First-principles data

- Sc-Pd-Cu compound ScPdCu (No. 63), neutral palladium-on-copper antisite defect, supercell size: 36 atoms, reference: pure elements: PBEsol energy of formation -0.75 eV
- iron tungsten silicide (Fe₅WSi₄) (No. 123), (110) facet, 3.8 Å thick: r2SCAN (remark: doubtful: it includes the strain energy of another functional's geometry) surface formation energy 2.15 J/m2
- ZrHfS₂Te₂ (No. 8), 2D sheet, 2-layer: rVV10 average DOS within approximately ±0.2 eV of the Fermi level 0.142 states/eV per atom
- tantalum palladium telluride (TaPd₆Te) (No. 123), neutral carbon interstitial, supercell size: 32 atoms, reference: pure elements: LDA (remark: doubtful: it includes the strain energy of another functional's geometry) energy of formation 1.96 eV
- Ti2SiGe3 (Pm): SG4 mean atomic volume 15.2 Å³/atom
- silver tantalum niobium telluride (Ag₆TaNbTe₈) (No. 115): LAK computed largest spacing between adjacent energy levels near the Fermi level 1.272 eV, computed HOMO-LUMO gap 1.272 eV
- TaGeSb, (100) film, about 7 Å thick (on the ordered crystal's own axes), with Nb for the outermost Ta: HSE06 computed band-gap energy 0.00 eV
- yttrium scandium oxide (YScO₂) (No. 166), neutral native oxygen interstitial, 28-atom supercell: LDA total spin magnetic moment of the cell 0.004 Bohr magnetons, maximum local spin moment 0.000 Bohr magnetons
- tetragonal GaAgS₂, tungsten at the gallium position, sublattice concentration 1/10: B3LYP computed largest spacing between adjacent energy levels near the Fermi level 1.192 eV, computed HOMO-LUMO gap 0.852 eV, total spin magnetic moment of the cell 1 Bohr magnetons, maximum local spin moment 0.571 Bohr magnetons; vs measured: undoped GaAgS2 (I-42d): band gap = 2.7 eV (77 K, photoluminescence excitation)
- Mg-Pt-Ga compound Mg₄Pt₂Ga₃, (100) surface slab, thickness ≈ 14 Å, indices referred to the ordered cell, In substituted for the outermost Mg: SCAN+rVV10 WF 4.41 eV
- rubidium copper oxide (RbCuO) (No. 139), radium at the rubidium position, sublattice concentration 1/12: HSE06 (remark: doubtful) total spin magnetic moment of the cell 0.250 Bohr magnetons, maximum local spin moment 0.010 Bohr magnetons
- Ga₇InP₅As₃ (No. 6): TASK computed largest spacing between adjacent energy levels near the Fermi level 1.881 eV, computed HOMO-LUMO gap 1.881 eV